Computed values

At the MACE-MPA-0 (machine-learned potential) level, Au2CrO4Sc (P-3m1) shows an average volume per atom of 13.4 Å³/atom. According to MACE-MPA-0 (machine-learned potential), β-Si3N4 (P63/m) (+2.4% biaxial strain in the (0001) plane, other dimensions held) has a strain energy of 20.96 meV/atom and a mean in-plane stress (negative in compression) of 12.52 GPa. At the HSE06@PBE level, an ultrathin sheet of tin(IV) selenide shows a calculated band gap E_g of 1.41 eV. At the DFT-PBEsol level, Co8Nb2TiW (P3m1) shows a theoretical density of 10.33 g/cm³, a ⟨d_NN⟩ of 2.441 Å, a cell length a of 4.663 Å, a unit cell dimension c of 7.591 Å and an average W-site bond length (16 nearest neighbors) of 2.745 Å. According to DFT-PBEsol, Al2GaInSb4 (Pmm2) has a cell length a of 4.410 Å, a unit-cell edge length b of 8.837 Å, a unit cell dimension c of 6.232 Å, a theoretical density of 4.961 g/cm³ and a ⟨d_NN⟩ of 2.676 Å. At the PBE+D3(BJ) level, MoS8TaW2 (Pmm2) (+2.4% uniaxial strain parallel to [100]) shows a longest center-to-vertex distance in the W coordination polyhedron of 2.426 Å and a mean transverse normal strain of -0.400 %. At the DFT-r2SCAN level, Au2O3 (Fdd2) (remark: doubtful) shows an enthalpy of formation of -0.17 eV atom⁻¹. When Au2O3 (Fdd2) is measured, the formation enthalpy is -13 kJ/mol (powder, differential scanning calorimetry of thermal decomposition). According to DFT-PBEsol, AlSe4Ta4Te4 (F-43m) has an enthalpy of formation of -0.60 eV atom⁻¹. According to PBE0@PBE, ferroelectric lithium tantalate (R3c) (+0.5% uniaxial strain parallel to [11-20]) has a calculated band gap E_g of 6.30 eV. As measured, unstrained LiTaO3 (R3c) has a band gap of 4.7 eV. According to DFT-PBEsol, an ultrathin sheet of stannous oxide (uniaxial strain ε_yy = +1%, y in-plane and ⊥ shortest lattice vector) has an effective mass of electrons of 0.42 m0. At the DFT-PBEsol level, BiVSi2S2 (P4mm) shows a magnetic moment per atom of 0.13 μ_B/atom. According to DFT-PBEsol, ordered Ge0.75Si0.25 (P3m1) (biaxially strained by +1.5% in the (0001) plane) has a calculated band gap E_g of 0.00 eV. At the PET-OMat-S (machine-learned potential) level, iron(III) tantalate (P21/c) (+2.4% uniaxial strain parallel to [100]) shows a strain energy of 3.313 meV/atom and a stress along the uniaxial loading direction (positive for tension) of 4.204 GPa. At the SevenNet-l3i5+D3(BJ) (machine-learned potential) level, ordered Sn0.5Si0.5O2 (C2221) shows a B_0 of 15 GPa. At the DFT (LDA) level, MoS8V2W (P-6m2) shows a DOS within ~0.4 eV of E_F of 0.406 states/eV per atom and a maximum site-projected spin moment of 0.005 Bohr magnetons. According to PBE+D3(BJ), S3SnTeW (P3m1) has a DOS within ~0.2 eV of E_F of 0.538 states/eV per atom. At the DFT-PBEsol level, palladium shows a cell length a of 3.873 Å, a theoretical density of 12.16 g/cm³, a ⟨d_NN⟩ of 2.739 Å, a minimum first-shell coordination distance d_min of Pd of 2.739 Å and a longest center-to-vertex distance in the Pd coordination polyhedron of 2.739 Å. In experiments on Pd (Fm-3m), a = 3.891 Å and the density is 12.02 g/cm³ (at STP). At the PET-MAD-S 1.6 (machine-learned potential) level, rock-salt TiN (Fm-3m) (+1% biaxial strain in the (110) plane) shows a strain energy of 2.933 meV/atom and a mean in-plane stress (negative in compression) of 4.828 GPa. According to PET-MAD-S 1.6 (machine-learned potential), ordered Mg0.5Zn0.5O (P3m1) (+1.5% biaxial (11-20) strain at constant perpendicular cell length) has a strain energy of 4.599 meV/atom and a mean in-plane stress (negative in compression) of 4.073 GPa. At the r2SCAN+D3(BJ) level, Ag2Bi2O3S (Imm2) shows a calculated band gap E_g of 0.49 eV. At the PET-OMAD-S (machine-learned potential) level, Cl6Cs2CuSc (P-3m1) shows an average volume per atom of 26.9 Å³/atom. According to DFT-PBEsol, Co3RhRu2Ta2 (C2/m) has a cell length a of 9.097 Å, a unit-cell edge length b of 5.304 Å, a unit cell dimension c of 5.279 Å, a theoretical density of 13.40 g/cm³, a ⟨d_NN⟩ of 2.633 Å and a ∠(a, c) of the conventional cell of 124.8 degrees. At the DFT-r2SCAN level, ordered W0.75Mo0.25Se2 (Pmm2) (remark: doubtful: it includes the strain energy of another functional's geometry) shows an enthalpy of formation of -0.62 eV atom⁻¹. According to SevenNet-0 (machine-learned potential), Ca3LaO12Ta3 (R3m) has a frequency of the lowest Γ-point optical mode (negative values denote imaginary frequencies) of -193.7 cm^-1.